DFT results

PBE run on alpha-Si3N4 (P31c), -1% biaxial strain in the (0001) plane finished: conduction-band effective mass = 0.71 m₀; vs experiment: Si3N4 (amorphous): electron mass = 0.5 m_e (film, approximate value)
SevenNet-l3i5 (machine-learned potential) run on rhombohedral MgHgSe2 (R3m) finished: min. optical phonon freq. at Γ (imag. as negative) = 38.50 1/cm
HSE06@PBE run on hexagonal Y2O2S finished: computed minimum direct band gap = 4.387 eV
PBEsol run on rhombohedral In3GaO6 (R3) (remark: doubtful) finished: harmonic average of the effective mass of holes over crystal directions = 1.643 m₀
LDA run on orthorhombic Ti2N2S (Cmc21), at p = 2 GPa finished: volume = 16 Å^3/atom
PBE run on cubic NiSi (Fm-3m) finished: formation energy = 0.0 eV/atom; vs experiment: NiSi (Pnma): formation enthalpy = -85.9 kJ/mol
LDA run on tetragonal CdMg3Te4 (P-4m2) finished: computed minimum direct band gap = 1.704 eV; vs experiment: CdMg3Te4 (alloy, F-43m): band gap = 2.8 eV (film)
r2SCAN run on tetragonal InGa2As2Sb (I-4m2) (remark: doubtful: so small a gap may close between the k-points) finished: computed band gap E_g = 0.1 eV
rev-vdW-DF2 run on orthorhombic SnGeO2 (Pmc21) finished: volume = 17 Å^3/atom
r2SCAN run on monoclinic Ni4SiGe3 (Pm) finished: formation energy = -0.3 eV/atom
PBEsol run on tetragonal KLaSn2Se6 (P4/mmm) finished: formation energy = -0.8 eV/atom
PBE run on tetragonal HfNi4Ge2 (P42/mnm) finished: formation energy = -0.4 eV/atom
PBEsol run on tetragonal PbY2ZrO6 (I-42m), fixed PbSc2ZrO6 cell finished: computed band gap E_g = 2.3 eV
PBEsol run on monoclinic ScGaAl2N4 (Pm) finished: isotropic shear modulus μ (Hill approximation) = 80.59 GPa, isotropic Young's modulus in the Voigt–Reuss–Hill (VRH) scheme = 210.3 GPa, Poisson's ratio (Hill) = 0.305, longitudinal sound speed in the polycrystalline material = 8.441 km/s, transverse acoustic velocity v_T in polycrystalline form = 4.473 km/s
HSE06@PBE run on orthorhombic WMo3Se8 (Pmm2), uniaxial [100] strain of +2.25%, laterally clamped finished: computed band gap E_g = 1.3 eV
GFN1-xTB (tight binding) run on rhombohedral SnSi6C7 (R3m), under biaxial strain of +2% in the (11-20) plane, other dimensions fixed finished: harmonic average of the effective mass of holes over crystal directions = 1.262 m₀
LAK run on ZrMoCu6 (Pmm2) finished: DOS near E_F (about ±0.2 eV) = 0.365 states/eV per atom
Vashishta (force field) run on orthorhombic SiO2 (Pccn) finished: volume = 14 Å^3/atom; vs experiment: SiO2 (P3221): volume = 12.55 Å³/atom (diffraction)
PBEsol run on SnTaS2Te2, sheet finished: mean NN distance = 2.611 Å, vertical distance between the top and bottom atoms = 3.792 Å, cell parameter a = 3.538 Å, lattice constant b = 6.956 Å, average distance from the Sn site to its 6 nearest neighbors = 2.873 Å
PBEsol run on Cd3HgTe4 (Cm), +2% biaxial strain in the (100) plane finished: longest Te bond length in the first coordination shell = 2.849 Å, (100) out-of-plane strain = -1.638 %
SevenNet-l3i5 (machine-learned potential) run on orthorhombic Ta2O5 (Pbam), biaxial ε_∥ = -2%, (001) plane finished: energy relative to the unstrained structure = 1.096 meV atom⁻¹, mean in-plane stress (negative in compression) = -1.030 GPa
PBE run on trigonal TaNbSi (P3m1) finished: min. optical phonon freq. at Γ (imag. as negative) = 132.4 1/cm
HSE06 run on orthorhombic GaAl2As3 (Imm2), uniaxially strained by -3.6% along [100] finished: computed band gap E_g = 1.8 eV
RPBE run on monoclinic AuAg (Pm) finished: formation energy = 0.0 eV/atom; vs experiment: Ag0.5Au0.5 (alloy, Fm-3m): formation enthalpy = -0.95 kcal/mol (solid solution)
r2SCAN run on chalcopyrite CuGaSe2, at p = 2 GPa finished: volume = 21 Å^3/atom; vs experiment: CuGaSe2 (I-42d) at ambient pressure: volume = 21.76 Å³/atom (293 K, diffraction)
PBEsol run on hexagonal ReB2 (P63/mmc) finished: volume = 9 Å^3/atom; vs experiment: volume = 9.08 Å³/atom (diffraction)
PBE run on hexagonal Pd2Cu2InGa (P-6m2) finished: density of states at the Fermi energy = 0.373 states/eV per atom
PET-OMat-S (machine-learned potential) run on orthorhombic ZrMo2Nb2N5 (Imm2) finished: min. optical phonon freq. at Γ (imag. as negative) = -211.8 1/cm
GLLB-SC run on monoclinic HfZr2TiO8 (P2), [010], [001] shear strain component = +2.25% (remark: doubtful) finished: harmonic average of the effective mass of holes over crystal directions = 3.831 m₀
PBE run on orthorhombic La2Fe2Zn3Bi (Cmcm) finished: net spin moment = 0.5 μB/atom
PET-MAD-S 1.6 (machine-learned potential) run on Ag2CdSiSe4 (I-4) (remark: without LO-TO splitting) finished: highest phonon wavenumber at q = 0 (without LO–TO splitting) = 380 1/cm
r2SCAN run on orthorhombic Ba2SrTi3O9 (Cmm2) finished: computed band gap E_g = 2.4 eV